Simulation summary

BiGeInS (P3m1, #156) was studied in CAM-B3LYP, where its computed band gap equals 2.70 eV.
As$_{2}$Ge$_{2}$Te$_{5}$ (P-3m1, #164) (-2.25% uniaxial strain along [11-20]) was studied in hybrid DFT (HSE06) (remark: doubtful), where its computed band gap equals 0.41 eV.
ordered Ca$_{2}$Zn$_{0.5}$Cd$_{0.5}$As$_{2}$ (Cm, #8) was studied in rev-vdW-DF2, where its computed band gap equals 0.95 eV.
BiSb3Se2Te4 (R3m) was studied in r²SCAN+D3(BJ), where its computed band gap equals 0.27 eV.
CaCsH$_{6}$Ir (F-43m, #216) was studied in hybrid DFT (HSE06), where its computed band gap equals 4.15 eV.
Within HISS+SOC, BaO$_{3}$Sb (R-3, #148) (-0.75% biaxial strain in the (11-20) plane) is found to have a computed band gap of 2.18 eV. When unstrained BaO3Sb (breathing-distorted cubic perovskite, Fm-3m) is measured, the smallest direct gap is 2.54 eV (powder, 300 K, diffuse reflectance spectroscopy).
Within hybrid DFT (HSE06), TaTi3Mo4 (Pmm2) is found to have a computed band gap of 0.00 eV.
CsRbCd2P2 (P4mm) was studied in DD-r²SCANH, where its computed band gap equals 1.46 eV.
kesterite copper zinc silicon sulfide was studied in DFT (PBEsol), where its computed band gap equals 1.59 eV. In experiments on Cu2ZnSiS4 (wurtz-stannite, Pmn21), the band gap is 3.1 eV (indirect, E parallel to c, extrapolated to 0 K).
Within HSE12s, Ga5PN3Sb (R3m) is found to have a computed band gap of 0.00 eV.
α-B (R-3m) (+0.75% uniaxial strain along [11-20]) was studied in hybrid DFT (HSE06), where its computed band gap equals 2.17 eV. Measurements on unstrained B (β (rhombohedral), R-3m) find a band gap of 1.6 eV.
Cs$_{2}$FI$_{3}$V (Immm, #71) was studied in HSEsol, where its computed band gap equals 2.62 eV.